Computed values

PBE0@PBE run on InB₃N₄ [Imm2], 3 GPa finished: calculated band gap = 2.82 eV
PBEsol run on La₂NCl₃ [Ibam], +1% equibiaxial strain in (001) finished: volume = 24.0 Å³ per atom
r2SCAN run on Th₂SbN₂ [I4/mmm], -2% equibiaxial strain in (001) finished: volume = 22.3 Å³ per atom; vs measured: unstrained Th2SbN2 (I4/mmm): volume 22.25 Å³/atom (diffraction)
PET-MAD-S 1.6+D3(BJ) (machine-learned potential) run on GeSiO4 [Cmmm], -1% biaxial strain in the (100) plane finished: energy relative to the unstrained cell = 3.811 meV/atom, mean in-plane stress, positive in tension = -7.409 GPa
PBE run on Ge2InSb3Se8 [C222], on the lattice of Ge2BiSb3Se8 finished: density of states within about 0.4 eV of the Fermi level = 0.314 states/eV per atom
PBE run on Fe₅Si₃ [P6₃/mcm], +2% equibiaxial strain in (0001) finished: volume = 11.7 Å³ per atom; vs measured: unstrained Fe5Si3 (P63/mcm): volume 11.58 Å³/atom (diffraction)
PBEsol run on Li2AgCl3 [Immm], +1.6% biaxial strain in the (100) plane finished: energy relative to the unstrained cell = 1.767 meV/atom, mean in-plane stress, positive in tension = 1.067 GPa
LDA run on Pb₃Ge₃WO₁₂ [R3] finished: calculated smallest direct gap = 3.610 eV
PET-OMat-S (machine-learned potential) run on Ga₂AsP [Cm], +2% strain applied along the [001] axis finished: volume = 22.6 Å³ per atom
HSE06 run on half-Heusler TiPdSn [F-43m] finished: calculated band gap = 0.81 eV
PET-MAD-S 1.6 (machine-learned potential) run on Bi₅SbSeTe₈, isolated sheet, -2% in-plane biaxial strain finished: energy relative to the unstrained cell = 5.177 meV/atom, mean in-plane stress, positive in tension = -1.312 N/m
PBE run on tetragonal perovskite barium titanate, -1% equibiaxial strain in (001) finished: strain normal to the (001) plane = 2.046 %
MACE-MPA-0 (machine-learned potential) run on AlNbN₂ [R-3m] finished: volume = 9.7 Å³ per atom
r2SCAN run on Co₂Au₂In₃Al₃ [Pm], -1.2% equibiaxial strain in (001) (remark: doubtful) finished: density of states within about 0.2 eV of the Fermi level = 0.328 states/eV per atom
PBEsol run on barium yttrium tantalate [P4/mmm], +2% strain applied along the [110] axis (remark: doubtful) finished: hole mass (harmonic mean over directions) = 0.698 m_e
SevenNet-0 (machine-learned potential) run on ZrPtS₄, isolated sheet (remark: without LO-TO splitting) finished: highest zone-center phonon = 317 cm⁻¹
MACE-MPA-0 (machine-learned potential) run on Ba2TiRuO6 [P4/mmm] finished: volume = 13.3 Å³ per atom
GW (G₀W₀@PBE) run on AlGaN₂ [P3m1], -3% equibiaxial strain in (11-20) finished: calculated smallest direct gap = 4.543 eV
MACE-MPA-0 (machine-learned potential) run on GaSbTe3 [Immm], at 4 GPa finished: volume = 27.9 Å³ per atom
MACE-MPA-0+D3(BJ) (machine-learned potential) run on InScAl₂S₆ [Cm] finished: bulk modulus = 61 GPa
PBE run on InGaPSb [Pmm2] finished: volume = 28.1 Å³ per atom
PBE run on HgZnSe₂ [P3m1], +2% strain along [0001], no Poisson relaxation finished: energy relative to the unstrained cell = 3.039 meV/atom, uniaxial stress, positive in tension = 1.711 GPa
PBEsol run on Na₂In₂GeS₆ [Cc] finished: shortest distance from Ge to its first shell of neighbours = 2.215 Å, longest distance from Ge to its first shell of neighbours = 2.242 Å
PBEsol run on BiSbSe3, sheet, +2% biaxial strain in its plane finished: lowest optical phonon at the zone centre (negative if imaginary) = 45.20 cm⁻¹
LDA run on Ge3Si3N8 [Cc], -1.2% biaxial strain in the (001) plane finished: electron effective mass = 0.47 electron masses
LDA run on As₂AlB₃N₆ [P3m1] finished: density of states within about 0.4 eV of the Fermi level = 0.189 states/eV per atom
PBE run on TaRuC₂ [P4/mmm] finished: density of states within about 0.2 eV of the Fermi level = 0.712 states/eV per atom, mean Fermi velocity = 2.639 10⁵ m/s, spin polarisation near the Fermi level = -18.12 %, shear modulus (Hill average) = 115.8 GPa, Young's modulus (Hill average) = 309.3 GPa, elastic constant C11 = 472.7 GPa
PET-MAD-S 1.6 (machine-learned potential) run on MgHgTe₂ [Fd-3m] finished: formation energy = -0.48 eV per atom
PET-OMat-S (machine-learned potential) run on SnGe [R-3m], -3% biaxial strain in the (11-20) plane finished: energy relative to the unstrained cell = 15.35 meV/atom, mean in-plane stress, positive in tension = -2.655 GPa
PBEsol run on ilmenite cadmium metastannate [R-3], +3% strain applied along the [0001] axis finished: calculated smallest direct gap = 1.253 eV; vs measured: unstrained CdSnO3 (ilmenite, R-3): band gap 3.07 eV
PET-OMat-S (machine-learned potential) run on V3Ni [Pm-3n] finished: volume = 12.7 Å³ per atom
PBE run on CsCu₂Cl₃ [Cmcm] finished: lowest optical phonon at the zone centre (negative if imaginary) = -64.94 cm⁻¹